Simulation summary

| compound | symmetry | case | measured | theory | remark | result |
|---|---|---|---|---|---|---|
| cubic InN | - | uniaxially strained by +2% along [111] | - | DFT-LDA | - | energy relative to the unstrained cell 4.028 meV/atom; uniaxial stress, positive in tension 4.250 GPa |
| pyrite-type RuS2 | Pa-3 | uniaxially strained by -3% along [111] | unstrained RuS2 (Pa-3): volume 14.72 Å³/atom (diffraction) | DFT (PBE) | - | volume 14.8 Å³/atom |
| Fe1 Ni2 Pd1 | R3m | - | - | r2SCAN meta-GGA | - | density of states within about 0.2 eV of the Fermi level 0.964 states/eV per atom; mean Fermi velocity 3.285 10⁵ m/s; spin polarisation near the Fermi level -70.80 %; largest spin moment on one atom 3.042 μB |
| K1 La1 O6 Ti1 Zr1 | I-4 | -1.5% (001) biaxial strain | - | r2SCAN meta-GGA | - | computed band gap 3.22 eV |
| Nb1 Si3 V4 | I4/mcm | - | - | rVV10 | - | density of states within about 0.4 eV of the Fermi level 0.761 states/eV per atom |
| Bi1 Fe1 O2 S1 | P4mm | - | - | DFT (PBE) | - | volume 16.5 Å³/atom |
| ordered Ge0.5Si0.5O2 | Cmmm | - | - | DFT (PBE) | without LO-TO splitting | highest zone-center phonon frequency 846 cm-1 |
| Br1 In1 O3 Sn1 | Pmmm | - | - | r2SCAN meta-GGA | - | computed band gap 0.00 eV |